Calculated properties

1. Ga4TeSe3 [P3m1], neutral interstitial gallium (Ga_i), 32-atom cell: PBE+D3(BJ) (remark: doubtful: the cells may differ in a second way, such as a distortion that only some of them made, so their differences needn't come from the stated change) computed largest gap near E_F 0.607 eV, computed highest occupied to lowest unoccupied eigenvalue gap 0.000 eV
2. YScTa2O8 [P2], niobium at the tantalum position (NbTa) (site 1 of 2), 1 in 4: HSE06 computed largest gap near E_F 5.321 eV, computed highest occupied to lowest unoccupied eigenvalue gap 5.321 eV
3. ZrNBr, free-standing 2D crystal: HSE06@PBE computed largest gap near E_F 3.145 eV, computed highest occupied to lowest unoccupied eigenvalue gap 3.145 eV
4. HfSSe [P3m1], zirconium at the hafnium position (ZrHf), 1 in 9: HSE06@PBE computed largest gap near E_F 1.330 eV, computed highest occupied to lowest unoccupied eigenvalue gap 1.330 eV
5. Bi6TeSe5 [P3m1]: PBE0 computed largest gap near E_F 0.618 eV, computed highest occupied to lowest unoccupied eigenvalue gap 0.618 eV
6. 2H-MoTe2: HSE06@PBE computed largest gap near E_F 1.096 eV, computed highest occupied to lowest unoccupied eigenvalue gap 1.096 eV [expt.: band gap 0.88 eV (2H, 300 K, infrared measurement at ambient conditions)]
7. Ga3As2P [I-4m2]: PBE computed largest gap near E_F 0.585 eV, computed highest occupied to lowest unoccupied eigenvalue gap 0.585 eV
8. 2H-MoSe2: LAK computed largest gap near E_F 0.916 eV, computed highest occupied to lowest unoccupied eigenvalue gap 0.916 eV [expt.: band gap 1.1 eV (2H, indirect)]
9. wurtzite MgTe [P63mc], neutral Te vacancy, 36-atom cell: PBE computed largest gap near E_F 1.615 eV, computed highest occupied to lowest unoccupied eigenvalue gap 1.615 eV [expt.: undoped MgTe (β, wurtzite, P63mc): band gap 3.49 eV (direct)]
10. rutile (TiO2): PW91 computed largest gap near E_F 1.792 eV, computed highest occupied to lowest unoccupied eigenvalue gap 1.792 eV [expt.: band gap 3.03 eV (rutile, bulk)]
11. WMo3S3Se5 [P3m1]: PBE0@PBE computed largest gap near E_F 1.771 eV, computed highest occupied to lowest unoccupied eigenvalue gap 1.771 eV
12. ZrS3 [P21/m], vanadium at the zirconium position, under +2% of biaxial strain in the (001) plane, 25% V: rVV10 computed largest gap near E_F 0.645 eV, computed highest occupied to lowest unoccupied eigenvalue gap 0.645 eV [expt.: undoped ZrS3 (P21/m): band gap 1.91 eV]
13. CsMgCl3 [P63/mmc], bromine at the chlorine position (BrCl), 1 in 18: HSE06@PBE computed largest gap near E_F 6.474 eV, computed highest occupied to lowest unoccupied eigenvalue gap 6.474 eV [expt.: undoped CsMgCl3 (P63/mmc): band gap 8.5 eV]
14. B-type Sc2O3: PBE0+D3(BJ)-ATM computed largest gap near E_F 5.959 eV, computed highest occupied to lowest unoccupied eigenvalue gap 5.959 eV [expt.: Sc2O3 (bixbyite, Ia-3): band gap 6.3 eV]
15. K2TaNbO6 [P4/mmm], chlorine at the oxygen position (ClO) (next to 2 Ta), 8.33% Cl: HSE06 (remark: doubtful) computed largest gap near E_F 2.396 eV, total spin moment per cell 0.249 μB, largest atomic spin magnetic moment 0.140 μB [expt.: undoped KTa0.5Nb0.5O3 (alloy): band gap 3.6 eV]
16. Pb3S2Se [Immm]: optB86b-vdW computed largest gap near E_F 0.247 eV, computed highest occupied to lowest unoccupied eigenvalue gap 0.247 eV
17. ZnSnSi2O7 [C2], antimony at the silicon position (SbSi), 1 in 6: PBEsol computed largest gap near E_F 1.922 eV, computed highest occupied to lowest unoccupied eigenvalue gap 0.000 eV
18. AlYO3 [P3m1], N substituting for O (next to 1 Al), 16.7% N: HSE06 computed largest gap near E_F 1.026 eV, computed highest occupied to lowest unoccupied eigenvalue gap 0.000 eV, total spin moment per cell 1 μB, largest atomic spin magnetic moment 0.726 μB
19. wurtzite AlN [P63mc], arsenic at the nitrogen position (AsN), 1 in 18: LDA computed largest gap near E_F 2.840 eV, computed highest occupied to lowest unoccupied eigenvalue gap 2.840 eV [expt.: undoped AlN (2H, P63mc): band gap 6.2 eV (300 K)]
20. β-AgI [P63mc]: LDA computed largest gap near E_F 1.133 eV, computed highest occupied to lowest unoccupied eigenvalue gap 1.133 eV [expt.: band gap 2.8 eV]
21. CsLaS2 [R-3m]: PBE computed largest gap near E_F 2.460 eV, computed highest occupied to lowest unoccupied eigenvalue gap 2.460 eV
22. Cs2HgS2 [P21/c], Al substituting for Hg, 1 in 6: LDA computed largest gap near E_F 1.625 eV, computed highest occupied to lowest unoccupied eigenvalue gap 0.000 eV
23. Hf3Si3N8 [R3], neutral nitrogen vacancy (VN) (next to 1 Si), 28-atom cell: PBE0@PBE computed largest gap near E_F 1.919 eV, computed highest occupied to lowest unoccupied eigenvalue gap 1.788 eV, total spin moment per cell 1 μB, largest atomic spin magnetic moment 0.195 μB
24. alpha-CdSO4 [Pmn21], copper at the cadmium position (CuCd), 1 in 4: r2SCANh (remark: doubtful) computed largest gap near E_F 2.351 eV